We ran HSE06 on α-germanium monosulfide and found that its computed smallest direct gap is 1.61 eV. Experimentally, GeS (Pnma) has a smallest direct gap of 1.6 eV (single crystal, room-temperature absorption).

When tetragonal V2MnK2O7 in P-421m (temperature: 300) is calculated with Boltzmann equation in r2SCAN+rVV10, the mean relative spectral width of the phonon modes at room temperature from Boltzmann transport theory at the r²SCAN level is 7.51 % and the relative coherence contribution to the lattice thermal conductivity at room temperature (BTE, r2SCAN) is 43.69 %.

When Ag2FeSnS4 in I-4 is calculated with r2SCAN, the rigidity modulus is 16 GPa and the Young's modulus of elasticity is 44 GPa.

We ran r2SCAN on a (02-21) slab of trigonal indium(I) sulfide in P-3m1 and found that its electron work function is 3.7 eV.

When orthorhombic sodium cuprate(III) in Pnnm is calculated with r2SCAN+U, the volume per atom is 11 A^3/atom. Experiment gives NaCuO2 (C2/m) a volume of 11.44 Å³/atom (diffraction).

We ran r2SCAN on trigonal K3H2 in P-3m1 and found that its ρ_calc is 1.27 g/cm³, its cohesion energy is 1.63 eV/atom and its density of states at the Fermi energy is 0.159 per eV per atom.

When a (010) slab of orthorhombic TiGdO3 is calculated with r2SCAN, the E_surf is 1.6 J m⁻².

We ran derived from AMSET without the carriers' screening of phonons (r2SCAN's bands fitted to HSE06's, with spin-orbit coupling), and from the phonons' Boltzmann equation (r2SCAN+rVV10) on tetragonal MgAg2SiSe4 in I-42m and found that its maximum n-type thermoelectric figure of merit at 600 K (κL scaled from 300 K) is 0.54.

We ran phonons alone in r2SCAN, at 300 K on hexagonal NbTiScB6 in P-6m2 and found that its mean free path of conduction electrons at room temperature with the r2SCAN meta-GGA is 32.6 nm.

When trigonal Zr2BaN3 in P-3m1 is calculated with r2SCAN, the ΔHf is -1.6 eV/atom.

When HgZn3O4 in Pmn21 is calculated with r2SCAN, the net magnetization is 0.0 μ_B/atom.

When ZnSc4N3 in P63/mmc is calculated with Meep, on r2SCAN, the ER of the wire-grid polarizer (WGP) at 365 nm is 14.3 dB and the WGP transmittance at 365 nm is 69 %.